DFT results

Ga3InP3Sb [Amm2] was studied in WC, where its V/N equals 23.6 Å^3/atom.

Within PBEsol+SOC, PdAg3 intermetallic [Pm-3m] is found to have a V/N of 16.0 Å^3/atom.

Within HSE06+D3(BJ), Zn6Te5S [Cm] is found to have a V/N of 25.4 Å^3/atom.

mercury lead sulfide (HgPb4S5) [R-3m] was studied in MACE-MPA-0 (machine-learned potential), where its V/N equals 25.9 Å^3/atom.

Within r²SCAN, Ni2In3 intermetallic [P-3m1] is found to have a V/N of 17.6 Å^3/atom. As measured, it has a volume of 17.65 Å³/atom (diffraction).

Within PET-OMAD-S+D3(BJ) (machine-learned potential), magnesium aluminium oxide [Imma] is found to have a V/N of 9.2 Å^3/atom. In experiments on MgAl2O4 (Fd-3m), the volume is 9.87 Å³/atom (diffraction).

Within mBEEF, MgLuPt2Al2 intermetallic [P-3m1] is found to have a V/N of 17.1 Å^3/atom.

francium silver gold sulfide (Fr2Ag5AuS4) [C2/m] was studied in PET-MAD-S 1.6 (machine-learned potential) (remark: doubtful: it relaxed to a cell whose proportions differ from the given one's by over 8%), where its V/N equals 31.7 Å^3/atom.